With PBEsol, we obtain for Bi₂Ti₄O₁₁ (space group C2/m) (uniaxial [010] strain of -1%) a volume of 12.1 Å³ per atom. In the lab, unstrained Bi2Ti4O11 (C2/m) shows a volume of 12.24 Å³/atom (diffraction). With PBEsol, we obtain for Si₄CGe₃ (space group P4̄m2) a volume of 18.0 Å³ per atom. Calculations on CaYPt₄Zn₂ (space group P6̄m2) with r²SCAN+SOC yield a volume of 18.8 Å³ per atom. With PET-OMat-S (machine-learned potential), we obtain for Ti₂CuAl₃ (space group R3̄m) a volume of 15.4 Å³ per atom.